Calculated properties

We ran PBEsol on a Co_Pt center in Pt (1 of 27 replaced) and found that its lattice constant a is 3.905 Å, its mean distance from the doped site to its 12 nearest neighbours is 2.724 Å and its change in volume per atom is -0.843 %.
When a sheet of MoReS4 (space group Cm) (1 layer) is calculated with PBE+D3(BJ), the work function is 4.48 eV.
When the (100) surface of Lu2Pd2In (space group P4/mbm) (3.8 Å film) is calculated with PBEsol, the work function is 3.35 eV.
We ran PBEsol on a 2D slab of aluminum gallium nitride (AlGa2N3) (space group Fmm2, no. 42) (3L) and found that its electron affinity is 3.51 eV.
We ran PBEsol+D3 on greenockite (CdS) and found that its volume is 24.2 Å³ per atom. In experiments on it, the volume is 25.12 Å³/atom (diffraction).
When a V_Si[0] center in ordered Ge0.875Si0.125 (space group R3, no. 146) (32-atom supercell, Si-rich conditions) is calculated with LDA, the formation energy is 0.84 eV.
We ran PET-OMat-S (machine-learned potential) on InGaSe2 (space group R3m) (remark: doubtful: it includes the strain energy of another functional's geometry) and found that its formation energy is -0.52 eV per atom.
We ran PBEsol on the (11-20) surface of wurtzite InN (space group P63mc) (5.3 Å film) (remark: doubtful: it includes the strain energy of another functional's geometry) and found that its surface energy is 1.46 J/m².
When a (110)-cut slab of europium oxide (EuO) (thickness ≈ 9 Å, Gd substituted for the outermost Eu) is calculated with HSE06, the computed band gap is 0.00 eV.
We ran PBEsol on VWSi4 (space group C2/m) (remark: without LO-TO splitting) and found that its highest zone-center phonon frequency is 430 cm⁻¹.
We ran SevenNet-l3i5 (machine-learned potential) on PtAu (space group P4/mmm) and found that its volume is 16.7 Å³ per atom.
We ran PBE on AgAlSSe (space group Cc, no. 9) and found that its formation energy is -0.71 eV per atom.
When a Sb_Ge[0] center (site 1 of 2) in GaGe2SbTe5 (space group P3m1, no. 156) (simulation box of 36 atoms) is calculated with LDA, the density of states within about 0.4 eV of the Fermi level is 0.356 states/eV per atom.
We ran PBEsol on PtNiZn2 (space group Pmmm) and found that its lowest optical phonon at the zone centre (negative if imaginary) is 117.0 cm⁻¹.
When the (11-20) facet of magnesium cadmium zinc oxide (MgCdZnO3) (space group P3m1, no. 156) (8.3 Å thick) is calculated with PBEsol, the electron affinity is 4.42 eV.
When a sheet of HfSnSe4 is calculated with rSCAN, the density of states within about 0.4 eV of the Fermi level is 0.174 states/eV per atom.
We ran PBE on Mn3Ir (space group P63/mmc) and found that its density of states within about 0.2 eV of the Fermi level is 1.080 states/eV per atom.
When P substituting for Ge (site 8 of 8) in SnSi7Ge8 (space group P1) (1 in 16) is calculated with r2SCAN (remark: doubtful: it includes the strain energy of another functional's geometry), the substitution energy is 0.40 eV.
When Hf2Ti2C3N (space group R3m, no. 160) is calculated with PBE, the density of states within about 0.4 eV of the Fermi level is 0.194 states/eV per atom.
When an As_Si center (next to 2 Si, 4 Ti and 2 Zr) in ordered Zr0.25Ti0.75Si2 (space group Amm2, no. 38) (1 of 24 replaced) is calculated with LDA, the density of states within about 0.4 eV of the Fermi level is 0.336 states/eV per atom.
We ran PBE on the (010) surface of Ti3CoPd2Ge3 (space group Amm2) (5.7 Å film) and found that its work function is 3.93 eV.
When a Nb_Zr center in a sheet of ordered Zr0.5Ti0.5Te2 (x_Nb = 16.7%) is calculated with PBE, the density of states within about 0.4 eV of the Fermi level is 0.476 states/eV per atom.
When the (010) facet of scandium selenide (Sc2Se3) (space group Pnma, no. 62) (3.8 Å thick) is calculated with PBE, the electron affinity is 4.12 eV.
We ran LDA on the (11-20) facet of zirconium tungsten carbide (ZrWC2) (space group P-6m2, no. 187) (7.7 Å thick) and found that its computed band gap is 0.00 eV.